Task: estimate the DFT (r2SCAN) result for hexagonal intermetallic Ti3Rh2In3 in P-62m, #189.
Answer: plasma energy 2.5 eV, root mean square Fermi speed 0.33 ×10⁶ m/s, coupling weighted logarithmic mean phonon energy 18 meV, coupling weighted root mean square phonon energy 20 meV, lambda times mean square phonon energy 110 meV² and phonon energy below which half of lambda lies 20 meV

Task: estimate the DFT-PBEsol result for orthorhombic neodymium rhenium silicide (NdRe4Si2) in Pnnm, #58.
Answer: plasma energy (a) 1.3 eV, plasma energy (b) 1.6 eV and plasma energy (c) 4.1 eV

Q: What does DFT (r2SCAN) give for L12 LuGa3?
A: The plasma energy is 7.5 eV, the root mean square Fermi speed is 0.96 ×10⁶ m/s, the states of both spins at Fermi level is 0.43 per eV per atom, the electron phonon coupling lambda is 0.62, the transport electron phonon coupling is 0.63 and the phonon energy below which half of the transport coupling lies is 13 meV.
As measured, it has an electron–phonon coupling constant of 0.55 (cubic AuCu3-type, single crystal, by McMillan's formula, specific heat with McMillan inversion).

Q: What does DFT (r2SCAN) give for 1H-CaAlSi in P-6m2?
A: The plasma energy (a) is 4.7 eV and the plasma energy (c) is 3.5 eV.

Q: What does DFT (r2SCAN) give for tetragonal palladium mercury arsenide (Pd5HgAs) in P4/mmm, #123?
A: The plasma energy (a) is 5.0 eV and the plasma energy (c) is 5.1 eV.

Task: estimate the DFT (r2SCAN) result for Ti3Ni20B6 in Fm-3m.
Answer: plasma energy 2.6 eV, root mean square Fermi speed 0.18 ×10⁶ m/s, states of both spins at Fermi level 0.80 per eV per atom, electron phonon coupling lambda 0.30, transport electron phonon coupling 0.31 and phonon energy below which half of the transport coupling lies 25 meV

Task: estimate the DFT (r2SCAN) result for rhombohedral intermetallic Y2NiRu3 in R-3m, #166.
Answer: plasma energy 3.4 eV, root mean square Fermi speed 0.42 ×10⁶ m/s, states of both spins at Fermi level 0.43 per eV per atom, electron phonon coupling lambda 0.50, transport electron phonon coupling 0.40 and phonon energy below which half of the transport coupling lies 15 meV

Q: What does DFT (r2SCAN) give for KCu4S3 in P4/mmm?
A: The plasma energy is 2.2 eV, the root mean square Fermi speed is 0.28 ×10⁶ m/s, the states of both spins at Fermi level is 0.42 per eV per atom, the electron phonon coupling lambda is 0.27, the transport electron phonon coupling is 0.33 and the phonon energy below which half of the transport coupling lies is 10 meV.